compound	space group	method	remark	highest phonon wavenumber at q = 0 (without LO–TO splitting) [cm-1]	observed
LaYSe3	Pmmn, #59	r2SCAN+rVV10	has imaginary modes; without LO-TO splitting	208	-
delafossite CuAlO2	R-3m, #166	DFT-r2SCAN	without LO-TO splitting	773	highest zone-centre phonon 767.2 cm⁻¹ (rhombohedral delafossite, Raman spectroscopy)
Ag2FeInO4	P-3m1, #164	r2SCAN+U	without LO-TO splitting	657	-
C2H6N4NaO4P	C2/c, #15	r2SCAN+rVV10	without LO-TO splitting	3548	-
Mg2Ti3O8	C2/m	DFT-r2SCAN	without LO-TO splitting	708	-
Zn(NH3)CO3	Pna21, #33	r2SCAN+rVV10	without LO-TO splitting	3497	-
Sr2Ru7O18	P-1, #2	DFT-r2SCAN	without LO-TO splitting	767	-
braunite Mn7SiO12	-	r2SCAN+U	without LO-TO splitting	952	-
YBiMg2O6	R3, #146	DFT-r2SCAN	without LO-TO splitting	621	-
CaFe2PN	Cmcm, #63	DFT-r2SCAN	without LO-TO splitting	765	-
olivine-type LiMgPO4	-	DFT-r2SCAN	without LO-TO splitting	1152	-
Y3Si3O10F	P21/c, #14	DFT-r2SCAN	without LO-TO splitting	1053	-
shimazakiite-4O (Ca2B2O5)	-	DFT-r2SCAN	without LO-TO splitting	1471	-
La2GeMoO8	I-4, #82	DFT-r2SCAN	without LO-TO splitting	901	-
YCrTaO6	P-31c, #163	r2SCAN+U	has imaginary modes; without LO-TO splitting	759	-
wurtzite SiC	-	DFT-r2SCAN	without LO-TO splitting	846	SiC (3-layer polytype, F-43m): highest zone-centre phonon 795 cm⁻¹ (Raman)